Calculated properties

Task: estimate the LDA result for a neutral W vacancy (V_W) (next to 6 Te) in hexagonal Se2 Te4 W3 (P-6m2) (36-atom host supercell, chemical potentials taken from the elemental phases) (remark: doubtful: it includes the strain energy of another functional's geometry).
Answer: defect formation enthalpy ΔHf 2.5 eV

In the lab, Bi2O2Se (I4/mmm) shows a formation enthalpy of -437.7 kJ/mol, or -0.9072 eV/atom (298 K, temperature dependence of measured decomposition pressure).
Task: estimate the WC result for Bi2O2Se (C2/c) (remark: doubtful: it includes the strain energy of another functional's geometry).
Answer: enthalpy of formation -0.9 eV/atom

Q: What does r²SCAN give for the (001) surface of rock-salt CrN (Fm-3m) (6.1 Å film) (remark: not the ground state)?
A: The net magnetic moment μ is 1.5 μB/atom.

Q: What does PBEsol give for the (10-10) surface of TaNbN2 (P-62m) (5.9 Å film)?
A: The vacuum work function is 4.2 eV.

Task: estimate the r²SCAN result for monoclinic Al4 Ga1 In5 P6 Sb4 (Cm).
Answer: energy relative to the composition-weighted average of In3Al2P3Sb2 and Ga3Al2P3Sb2 in their R3m forms 13.23 meV per atom

Task: estimate the r²SCAN result for O substituting for B (O_B) in hexagonal B3 Ru7 (P6_3mc) (1 out of 12).
Answer: unit cell dimension a 7.451 angstrom, length of lattice vector c 4.737 angstrom, ⟨d⟩ from the doped site to its 6 NNs 2.369 angstrom and relative change in mean atomic volume 0.850 %

Task: estimate the PBEsol+D3(BJ) result for a neutral Al vacancy (V_Al) in a sheet of Al1 Na1 P2 Se6 (40 atoms/cell) (remark: doubtful: the moment doesn't fit the electron count, so bands are partly filled on this k-mesh).
Answer: total spin magnetic moment of the cell 2.792 Bohr magnetons and maximum atom-resolved spin moment 0.143 Bohr magnetons

Q: What does RS-DDH give for triclinic sodium calcium pyrophosphate (P-1)?
A: The calculated max. energy gap near EF is 9.122 eV and the calculated occupied-unoccupied gap is 9.122 eV.

Q: What does r2SCAN+rVV10 give for Sb substituting for Zr (Sb_Zr) in B1 zirconium monocarbide (1 out of 16) (remark: doubtful: it includes the strain energy of another functional's geometry)?
A: The substitutional energy is 6.5 eV.

Q: What does r2SCAN+D3(BJ) give for NaLi3H12Si8O24 (P1) (remark: doubtful: it includes the strain energy of another functional's geometry)?
A: The enthalpy of formation is -2.2 eV/atom.

Task: estimate the PBEsol result for the (11-20) surface of YAgAl (P-6m2) (9.1 Å film) (remark: doubtful: the cells may differ in a second way, such as a distortion that only some of them made, so their differences needn't come from the stated change).
Answer: electronic density of states near the Fermi level (within about 0.2 eV) 0.946 states/eV per atom

Task: estimate the r2SCAN+rVV10 result for the (10-10) surface of PbSe (P63/mmc) (3.6 Å film).
Answer: vacuum work function 4.4 eV

Task: estimate the r2SCAN+SOC result for a neutral Sb vacancy (V_Sb) (7-fold site) in trigonal Ca1 Cu6 Sb4 (P3) (33 atoms/cell).
Answer: electronic density of states near the Fermi level (within about 0.4 eV) 0.312 states/eV per atom

Q: What does optPBE-vdW give for Sr3CaAg8 (C2) (remark: doubtful: it includes the strain energy of another functional's geometry)?
A: The energy relative to the composition-weighted average of CaAg2 and SrAg2 in their Imma forms is 4.846 meV per atom.

Q: What does PBEsol give for tetragonal Al5 Ni2 Pt2 Ru1 (P4mm)?
A: The electronic density of states near the Fermi level (within about 0.4 eV) is 0.393 states/eV per atom.

Task: estimate the r²SCAN result for tetragonal Cl4 Cs2 I2 Pd1 (1 0 0) (I4/mmm) (t_film = 4.0 Å).
Answer: calculated Eg^dir 1.349 eV

Task: estimate the HSE06 result for a neutral Zn vacancy (next to 3 Cu and 5 Zn) in La3Cu4Zn7 (C2/m) (28-atom cell, from the pure elements) (remark: doubtful: it includes the strain energy of another functional's geometry).
Answer: defect formation enthalpy ΔHf 1.4 eV

Task: estimate the PBEsol result for rhombohedral Br2 Cs1 K1 O8 (R-3m).
Answer: average high-frequency dielectric constant 2.479, zero-frequency electronic refractive index (directional average) 1.574 and ne − no -0.009

Q: What does HSE06 give for a film with its surfaces parallel to the (101) planes of Co1 In2 (roughly 8 Å in thickness, outermost Co sites occupied by Ni)?
A: The calculated band gap is 0.0 eV.

Q: What does HSE06 give for Sb substituting for S (Sb_S) (5-fold site) in tetragonal Np1 S2 (P4/nmm) (6.25% Sb-doped)?
A: The total spin magnetic moment of the cell is 27.96 Bohr magnetons and the maximum atom-resolved spin moment is 3.542 Bohr magnetons.

Task: estimate the r2SCAN+SOC result for trigonal Al2 Cu2 Pt1 (11-20) (P3m1) (t_film = 8.1 Å).
Answer: electronic density of states near the Fermi level (within about 0.2 eV) 0.404 states/eV per atom

Task: estimate the r²SCAN result for the (11-20) surface of CsFeGaF6 (P312) (5.4 Å film).
Answer: surface energy γ 0.4 J/m^2

Q: What does HSE06 give for Al substituting for Pt (Al_Pt) in orthorhombic platinum silicide (1 out of 16) (remark: doubtful)?
A: The electronic density of states near the Fermi level (within about 0.4 eV) is 0.194 states/eV per atom.

Q: What does HSE06 give for tetragonal lead diselenide (I4/mcm)?
A: The calculated max. energy gap near EF is 0.267 eV and the calculated occupied-unoccupied gap is 0.267 eV.

Q: What does vdW-DF give for monoclinic Ag3 Ba3 Ca1 Pd3 Sr2 (C2)?
A: The atomic volume is 32 Å³/atom.

Task: estimate the r²SCAN result for a neutral Te vacancy (V_Te) (next to 4 Zn) in trigonal Mg1 Se2 Te1 Zn2 (P3m1) (48-atom host supercell, chemical potentials taken from the elemental phases).
Answer: defect formation enthalpy ΔHf 3.2 eV

Q: What does MS0 give for triclinic Ag2 Au1 In2 Sb2 (P-1)?
A: The calculated band gap is 0.0 eV.

Q: What does r²SCAN give for Ti substituting for Cr in Cr2Pt9Cu (P4/mmm) (1 in 8)?
A: The electronic density of states near the Fermi level (within about 0.4 eV) is 0.985 states/eV per atom, the spin polarisation near the Fermi level is 30.52 %, the total spin magnetic moment of the cell is 21.54 Bohr magnetons and the maximum atom-resolved spin moment is 3.183 Bohr magnetons.

Q: What does PBEsol give for rhombohedral N1 Pd1 Ti2 (11-20) (R-3m) (t_film = 7.3 Å)?
A: The surface energy γ is 2.3 J/m^2.

Task: estimate the r²SCAN result for Sc substituting for Y in Y4PdGa12 (Im-3m) (12.5% Sc).
Answer: unit cell dimension a 8.548 angstrom, ⟨d⟩ from the doped site to its 12 NNs 2.987 angstrom and relative change in mean atomic volume -1.147 %

Task: estimate the r²SCAN result for Cd substituting for In (site 3 of 4) in In2AlP3 (P3m1) (1 in 16).
Answer: unit cell dimension a 4.063 angstrom, length of lattice vector c 20.06 angstrom, ⟨d⟩ from the doped site to its 4 NNs 2.528 angstrom and relative change in mean atomic volume -0.135 %

Q: What does r²SCAN give for a neutral C vacancy (V_C) in hexagonal C1 Ge1 Hf1 Zr1 (P-6m2) (32-atom host supercell, chemical potentials taken from the elemental phases)?
A: The defect formation enthalpy ΔHf is 3.5 eV.